PET-OMat-S (machine-learned potential) gives trigonal Al₄TiC₄ (space group P3̄m1, no. 164) (+3% uniaxial strain along [1-100]) a volume of 11.5 A^3/atom.
PET-OMat-S (machine-learned potential) gives hexagonal WCrO₆ (space group P6/mmm, no. 191) a volume of 15.0 A^3/atom.
GLLB-SC gives cotunnite-type BaH₂ (-2.4% uniaxial strain along [100]) a calculated band gap of 5.26 eV.
LDA predicts that tetragonal HfSiO₄ (space group I4̄m2, no. 119) has a volume of 11.0 A^3/atom. Experimentally, HfSiO4 (I41/amd) has a volume of 10.73 Å³/atom (diffraction).